Sr₂SnPbSi (strontium tin lead silicide) (space group Pm, No. 6), +1.2% isotropic strain within the (010) plane
functional: r2SCAN+SOC
DOS near EF (about ±0.2 eV): 0.371 states/eV per atom
strain energy per atom: 2.397 meV/atom
average in-plane normal stress (+ tensile, − compressive): 1.001 GPa

BaSnS2 (space group Pm)
functional: PET-OMAD-S (machine-learned potential)
average volume per atom: 27.0 Å³/atom
experimental value: BaSnS2 (P21/c): volume = 28.57 Å³/atom (diffraction)

BaSeI (space group Immm)
functional: GGA-PBEsol
Hill shear modulus: 7.03 GPa
Young's modulus (Voigt–Reuss–Hill average): 18.86 GPa
νH: 0.341
polycrystalline P-wave velocity: 2.455 km s⁻¹
vt (polycrystal): 1.205 km s⁻¹

ReB2-type RuB₂, uniaxial strain ∥ [0001]: +2%, transverse dimensions constant
functional: GGA-PBEsol
lowest zone-center optical phonon frequency (negative if imaginary): 173.6 cm^-1

Ag2B2S3Se (space group C2)
functional: LDA
average volume per atom: 16.0 Å³/atom

ordered Mg₀.₂Cd₀.₈Te (space group I-4m2, No. 119)
functional: GGA-PBEsol
remark: without LO-TO splitting
highest phonon wavenumber at q = 0 (without LO–TO splitting): 266 cm^-1

MnTe₂ (manganese telluride) (space group P-3m1, No. 164)
functional: LDA
remark: doubtful
enthalpy of formation: -0.11 eV per atom
experimental value: MnTe2 (Pa-3): formation enthalpy = -124.7 kJ/mol (powder, 298 K, EMF with liquid electrolyte)

Ta2CTe2 (space group R-3m), on the lattice of Ta2CSe2
functional: HSE06+D3(BJ)
DOS near EF (about ±0.2 eV): 0.138 states/eV per atom

rock-salt HfN (space group Fm-3m)
functional: LDA
average volume per atom: 11.1 Å³/atom
experimental value: volume = 11.53 Å³/atom (diffraction)

ordered Zr₀.₅Ti₀.₅NiGe₂ (space group P4mm, No. 99)
functional: PBEsol+DMFT
max. long-lived d moment (PM state): 0.149 Bohr magnetons
largest instantaneous d-electron local moment: 1.625 Bohr magnetons
quasiparticle mass renormalization: 1.226

Tl₂SnSe₂O₈ (space group R-3m, No. 166)
functional: SevenNet-l3i5 (machine-learned potential)
remark: without LO-TO splitting
highest phonon wavenumber at q = 0 (without LO–TO splitting): 824 cm^-1

ZnTl₂SnSb₄ (zinc thallium tin antimonide) (space group I-42m, No. 121)
functional: HISS
DOS near EF (about ±0.2 eV): 0.006 states/eV per atom

In3SiCN3 (space group Pm)
functional: r²SCAN
electron band mass: 0.15 m₀

ordered In₀.₅Ga₀.₅N (space group R-3m, No. 166)
functional: LDA
average volume per atom: 10.7 Å³/atom

tiemannite (HgSe), -1% isotropic strain within the (110) plane
functional: GGA-PBEsol
lowest zone-center optical phonon frequency (negative if imaginary): 125.8 cm^-1

MgK₂H₃F (space group Immm, No. 71), -1% isotropic strain within the (001) plane
functional: HSE06
calculated Eg^dir: 5.061 eV